LaAgSi (P-62m) was studied in r²SCAN, where its net spin moment equals 0.00 μ_B/atom.
CsMgBr3 (P63/mmc) was studied in HSE06, where its calculated energy band gap equals 5.46 eV.
the GaZrSe (001) surface (I4/mmm) was studied in r²SCAN+rVV10, where its E_surf equals 0.58 J/m2.
Within our DFT code (PBEsol), Ru: the Ru(0001) surface with 1 C and 1 O added, structure 86248f is found to have an energy referenced to the starting point of -1.20 eV.
Within VASP (PBEsol with hybrid band edges), diamond (C) doped with boron to 10^17.3 cm⁻³ at a growth temperature of 1700 °C (remark: in holes, at the solubility limit) is found to have a log10 doping limit (cm⁻³) of 17.76.
Within r²SCAN, PrPt3B (P4mm) is found to have an atomic volume of 16.6 Å³ per atom. In experiments on it, the volume is 16.15 Å³/atom (diffraction).
WO2Br2 (Pmc21) was studied in r²SCAN+D4, where its atomic volume equals 24.9 Å³ per atom.
Within PBE, F–Si–O–Si(CH2)(O)–F dimers at +1% strain is found to have a strain and steric energy penalty of 1.17 eV per dimer and an ionization potential (IP) of 5.79 eV.